Computed values

Within HISS, the TiNb₃C₂N₂(100) surface (space group I4/mmm) (film 10.9 angstroms in thickness) is found to have a theoretical E_gap of 0.00 eV. Within MS0, a (110) film of ScPt2In (about 9 Å thick, with Al for the outermost In) is found to have a theoretical E_gap of 0.00 eV. The (100) surface of BaCuBSe3 (space group C2/m) (15.4 Å film) was studied in HSE06 hybrid DFT (remark: doubtful: the cells may differ in a second way, such as a distortion that only some of them made, so their differences needn't come from the stated change), where its theoretical E_gap equals 1.29 eV. The (010) surface plane of IrSi (iridium monosilicide) (space group P2₁/c) (film 20.5 angstroms in thickness) was studied in HISS, where its theoretical E_gap equals 0.00 eV. Within DFT (PBEsol), Zr₆RuIn (space group R3̄) is found to have a theoretical E_gap of 0.00 eV. Within MS1, Ag₂In (space group Pnma) is found to have a theoretical E_gap of 0.00 eV. the Mg₃YCu₃(0001) surface (space group P6₃/m) (film 10.9 angstroms in thickness) was studied in DFT-LDA, where its theoretical E_gap equals 0.00 eV. Within HSE06 hybrid DFT, Ca2YAg (space group P4mm) is found to have a theoretical E_gap of 0.00 eV. Within sX-LDA, NaLiBe2As2 (space group P-3m1) is found to have a theoretical E_gap of 1.75 eV. Within r2SCAN+D3(BJ)-ATM, the ordered Sn₀.₅Ge₀.₅(001) surface (space group P2₁) (d_slab = 15.1 Å, hydrogen termination) is found to have a theoretical E_gap of 0.79 eV. the Mg₄TiPt₅(110) surface (space group P4/mmm) (film 4.1 angstroms in thickness) was studied in r2SCAN+SOC, where its theoretical E_gap equals 0.00 eV. the CaMgS₂(001) surface (space group Cmcm) (film 8.2 angstroms in thickness) was studied in HISS, where its theoretical E_gap equals 4.60 eV. NaGaO₂ (sodium gallate) (space group Pna2₁) was studied in GW (G₀W₀@PBE), where its theoretical E_gap equals 4.95 eV. HfTa4Nb5 (space group P4/mmm) was studied in HISS, where its theoretical E_gap equals 0.00 eV. A (001)-oriented film of Fe₄Co₃ (≈10-Å-thick layer, film plane {100} in the underlying cubic frame) was studied in PBEsol+SOC, where its theoretical E_gap equals 0.00 eV. Within HSE06 hybrid DFT, Hf₄Zr₂VSb₂ (space group Amm2) is found to have a theoretical E_gap of 0.00 eV. the Ca₃Pt₂In₃(101̄0) surface (space group P6̄2m) (film 6.4 angstroms in thickness) was studied in DFT (PBEsol), where its theoretical E_gap equals 0.00 eV. Within r2SCAN+rVV10, the (010) surface plane of SrTa₂O₆ (strontium metatantalate) (space group C2/m) (film 3.9 angstroms in thickness) is found to have a theoretical E_gap of 3.89 eV. In experiments on bulk SrTa2O6 (Pnma), the band gap is 4.4 eV (powder, diffuse-reflection absorption spectroscopy). Within HSE06 hybrid DFT, Cu2CoGeO5 (space group C2/m) (remark: doubtful) is found to have a theoretical E_gap of 1.13 eV. Ba4Ag2N (space group P21/m) was studied in HSE06 hybrid DFT, where its theoretical E_gap equals 0.00 eV. Within LC-ωPBE, Na₄NiPtSe₄ (space group Cm) is found to have a theoretical E_gap of 6.48 eV. Within HSE06 hybrid DFT, Sr₂Bi₂O₂Te₃ (space group C2/m) is found to have a theoretical E_gap of 1.35 eV. Within HSE06 hybrid DFT, KInTe₂ (space group I4̄2d) is found to have a theoretical E_gap of 2.03 eV. Within rev-vdW-DF2, the PdSn₄(101) surface (space group P4/nbm) (film 8.5 angstroms in thickness) is found to have a theoretical E_gap of 0.00 eV.